Simulation summary

Cd5STe4 (R3m) was studied in LAK (remark: doubtful: it includes the strain energy of another functional's geometry), where its formation energy from the elements equals -0.64 eV atom⁻¹. AgNbS₃ (R3c) (+2.4% uniaxial strain along [1-100]) was studied in DFT-PBEsol, where its strain energy per atom equals 1.989 meV/atom and its axial stress under uniaxial loading (tensile positive) equals 1.512 GPa. MoFe₂Al (Fm3̄m) was studied in DFT-PBE (remark: not the ground state), where its DOS near EF (about ±0.2 eV) equals 0.898 states/eV per atom, its avg. Fermi velocity vF equals 1.792 10⁵ m/s, its spin polarization near the Fermi level equals 85.04 %, its modulus of rigidity (Hill average) equals 62.11 GPa, its Young's modulus (Voigt–Reuss–Hill average) equals 170.7 GPa and its c11 equals 258.1 GPa. Zn₄SnSiO₈ (I4̄) (on the lattice of Zn4GeSiO8) was studied in DFT-PBEsol, where its calculated band gap equals 1.92 eV. Within DFT-PBEsol, PbCdSn2S4 (C2/m) (remark: doubtful: the gap is so narrow that the bands may be inverted) is found to have a hole effective mass (harmonic mean over directions) of 0.214 m_0. Within PBE+D4, NaKH₂O₂ (Pm) (remark: doubtful: it includes the strain energy of another functional's geometry) is found to have a formation energy from the elements of -1.32 eV atom⁻¹. Within PBE+D3(BJ), In₂SSe₂ (P3̄m1) (-1% biaxial strain in the (0001) plane) is found to have a volume of 24.3 Å³ per atom. Within DFT-PBEsol, Al₂PAs (R3m) (remark: without LO-TO splitting) is found to have a highest Γ-point phonon frequency of 417 cm⁻¹. Within DFT-PBEsol, CdS (P6₃mc) (at 12 GPa) is found to have a volume of 21.4 Å³ per atom. In experiments on CdS (F-43m) at ambient pressure, the volume is 24.81 Å³/atom (diffraction). CdHg₃S₃Te (P3m1) was studied in PET-OMAD-S (machine-learned potential), where its incompressibility equals 52 GPa. In₄NP₂As (R3m) was studied in GFN1-xTB (tight binding), where its volume equals 24.5 Å³ per atom. Within DFT-PBE, MnFe₂Pd₂Ni₇ (Pmm2) (-1.6% uniaxial strain along [010]) is found to have a lattice parameter a of 3.648 Å, a cell parameter along the b axis of 3.595 Å, a unit-cell edge length c of 10.99 Å, a ρ of 9.104 g cm⁻³, an average distance from each atom to its closest neighbor of 2.528 Å and a shortest bond length from Fe to its first coordination sphere of 2.465 Å. CdZn₄S₅ (R3m) (+2.4% biaxial strain in the (10-10) plane, other dimensions held) was studied in DFT-PBEsol, where its hole effective mass (harmonic mean over directions) equals 0.493 m_0, its strain energy per atom equals 11.11 meV/atom and its mean in-plane stress σ∥ (positive = tensile) equals 3.753 GPa. Within HSE06@PBE, InGaAlAs₃ (P3m1) (+3.6% shear strain between [0001] and [11-20]) is found to have a calculated band gap of 0.85 eV. Within GW (G0W0@LDA), rhombohedral BaTiO₃ (-2.4% biaxial strain in the (0001) plane) is found to have a calculated band gap of 3.96 eV. Experimentally, unstrained BaTiO3 (P4mm) has a band gap of 3.2 eV. Within DFT-HSE06, Sr₄Fe₄O₁₁ (Cmmm) (-3% uniaxial strain along [001]) is found to have a max. atomic spin moment ms of 4.125 μ_B. In experiments on unstrained Sr4Fe4O11 (orthorhombic oxygen-vacancy-ordered perovskite, Cmmm), the ordered moment is 3.55 μB (powder, for Fe, neutron diffraction). Within DFT-PBE, Ti₂VCN₂ (P3̄m1) (remark: doubtful; without LO-TO splitting) is found to have a highest Γ-point phonon frequency of 666 cm⁻¹. Cu₂TlSe₂O₁₀ (C2/m) was studied in DFT-r2SCAN, where its net magnetic moment μ equals 0.07 Bohr magnetons per atom. Within PET-MAD-S 1.6 (machine-learned potential), alpha-quartz SiO2 (P3221) (at 8 GPa) is found to have a volume of 10.9 Å³ per atom. In the lab, SiO2 (P3221) at ambient pressure shows a volume of 12.55 Å³/atom (diffraction). Within DFT-PBEsol, Ba2CaTeO6 (Fm-3m) (at 6 GPa) is found to have an average electron effective mass of 0.48 m_0. GeSSe (Pc) was studied in DFT-PBEsol, where its formation energy from the elements equals -0.28 eV atom⁻¹. NbBiI (P3m1) was studied in DFT (LDA), where its DOS near EF (about ±0.2 eV) equals 1.062 states/eV per atom and its avg. Fermi velocity vF equals 2.784 10⁵ m/s. In₂SeS (P6̄m2) (P-6m2 order with 0% unlike pairs) was studied in PBEsol0, where its calculated band gap equals 1.82 eV. Within SCAN, W3N8 (Cmmm) (-1% biaxial strain in the (100) plane) is found to have a DOS near EF (about ±0.4 eV) of 0.733 states/eV per atom. Within DFT-PBEsol, Hf5WN6 (P4/mmm) is found to have a DOS near EF (about ±0.4 eV) of 0.370 states/eV per atom. CuInO2 (P3m1) (+3% uniaxial strain along [0001], other dimensions held) was studied in DFT-PBEsol, where its calculated band gap equals 0.00 eV. Hf₂ZrTiS₈ (P2/m) was studied in PET-OMat-S+D3(BJ) (machine-learned potential), where its softest optical mode frequency at q = 0 (negative if unstable) equals -50.22 cm⁻¹. Within vdW-DF, LiH (P6₃/mmc) is found to have a softest optical mode frequency at q = 0 (negative if unstable) of -55.07 cm⁻¹. Within PBE+D4, LiBiCl4 (C2/m) is found to have a volume of 25.7 Å³ per atom. Within DFT-r2SCAN, Cd₅S₄Se (Cm) (+2% biaxial strain in the (010) plane) is found to have a hole effective mass (harmonic mean over directions) of 0.344 m_0, a strain energy per atom of 5.222 meV/atom and a mean in-plane stress σ∥ (positive = tensile) of 1.750 GPa. Ga₂AlPAs₂ (Imm2) was studied in DFT-PBEsol, where its average electron effective mass equals 0.09 m_0. Within DFT-PBEsol, Cs₂AgBiF₆ (Fm3̄m) is found to have a volume of 20.2 Å³ per atom.